[rev-vdW-DF2] Tl2SnTe3 (#12), (001) biaxial strain, ε = -2.4%: volume = 34.5 Å^3/atom
[MACE-MPA-0 (machine-learned potential)] La2ZrN2S2 (#187): volume = 20.7 Å^3/atom
[PBEsol] Ti2Ni2AlSb (#160), (0001) biaxial strain, ε = +1.6%: volume = 16.3 Å^3/atom
[PBEsol] Zr5C2N3 (R-3m): volume = 12.2 Å^3/atom
[LDA] TaC2 (P6/mmm): volume = 8.6 Å^3/atom
[PET-OMat-S (machine-learned potential)] Ta2NbN3 (#190): volume = 11.6 Å^3/atom
[SevenNet-l3i5+D3(BJ) (machine-learned potential)] CsRb5Au2Ge8 (#25), (001) biaxial strain, ε = -1.6%: volume = 31.8 Å^3/atom
[MACE-MPA-0 (machine-learned potential)] VNb2TaO8 (#10): volume = 12.1 Å^3/atom
[PBEsol] ilmenite-type NaBiO3, external pressure of 4.5 GPa: volume = 13.8 Å^3/atom; vs expt.: NaBiO3 (R-3) at ambient pressure: volume = 14.30 Å³/atom (diffraction)
[PBE] RuCoPd2Si8 (#10): volume = 15.1 Å^3/atom
[rev-vdW-DF2] TaPd3 (#221): volume = 15.4 Å^3/atom; vs expt.: TaPd3 (I4/mmm): volume = 15.01 Å³/atom (diffraction)
[PBEsol] CdNi2O4 (#141): volume = 10.8 Å^3/atom
[r2SCAN] body-centered cubic Li: volume = 21.1 Å^3/atom; vs expt.: volume = 21.61 Å³/atom (293 K, diffraction)
[PET-OMAD-S (machine-learned potential)] Ba2HfPbO6 (#123), (001) biaxial strain, ε = +0.75%: volume = 15.2 Å^3/atom
[LDA] SnZn3S4 (#6) (remark: doubtful: it relaxed to a cell whose proportions differ from the given one's by over 8%): volume = 21.2 Å^3/atom
[PBEsol] Pb2SrIrO6 (#225): volume = 14.9 Å^3/atom
[PBE] TiSi3C4 (#156): volume = 11.1 Å^3/atom
[PBEsol] β-AlNi, (111) biaxial strain, ε = +3%: volume = 12.3 Å^3/atom; vs expt.: unstrained AlNi (Pm-3m): volume = 11.96 Å³/atom (diffraction)
[rigid-ion Morse (force field)] Ba3GeO5 (#140): volume = 17.6 Å^3/atom
[PET-OMat-S+D3(BJ) (machine-learned potential)] NaInSe2 (#166): volume = 23.6 Å^3/atom; vs expt.: volume = 23.79 Å³/atom (diffraction)
[PET-MAD-S 1.6+D3(BJ) (machine-learned potential)] BiSb3SeTe5 (#160), uniaxially strained by +3% along [1-100]: volume = 32.5 Å^3/atom
[PET-OMat-S (machine-learned potential)] NiAl2 (#12), (001) biaxial strain, ε = -2.25%: volume = 13.1 Å^3/atom
[PBE] Ge3N4 (#220): volume = 11.9 Å^3/atom
[PBEsol] Cs2PbSnI6 (#123): volume = 49.6 Å^3/atom